Simulation summary

crystal  symmetry  system  method  remark  result  expt.
trigonal Al<sub>2</sub>BP<sub>3</sub>  P3m1, trigonal  under biaxial strain of -2.4% in the (0001) plane  GGA-PBEsol  -  volume 17 Å³/atom  -
cubic potassium tantalum oxide  Pm-3m, cubic  -4.5% [001] uniaxial strain, lateral dimensions fixed  GW (G0W0@PBE)  -  calculated band gap 3.3 eV  unstrained KTaO3 (perovskite, Pm-3m): band gap 3.5 eV
hcp Cd  P63/mmc  -  PET-MAD-S 1.6 (machine-learned potential)  -  volume 22 Å³/atom  volume 21.59 Å³/atom (diffraction)
alpha-zirconium  -  -  GGA-PBE  -  lowest optical phonon at the zone centre (negative if imaginary) 68.34 cm⁻¹  -
wurtzite zinc(II) sulfide  P6<sub>3</sub>mc, hexagonal  under an applied pressure of 2.5 GPa  PET-OMAD-S (machine-learned potential)  -  bulk modulus 88 GPa  ZnS (P63mc) at ambient pressure: bulk modulus 76 GPa (single crystal)
trigonal yttrium scandium indium nitride YScInN<sub>3</sub>  P3m1, trigonal  -  GGA-PBEsol  doubtful  hole mass (harmonic mean over directions) 0.414 m_e  -
TaNbN2  Pmm2  -  r2SCAN+SOC  -  density of states within about 0.2 eV of the Fermi level 0.033 states/eV per atom  -
rhombohedral yttrium scandium indium nitride Y<sub>2</sub>ScInN<sub>4</sub>  R-3m, rhombohedral  -  GGA-PBE  -  electron effective mass 0.40 m_e  -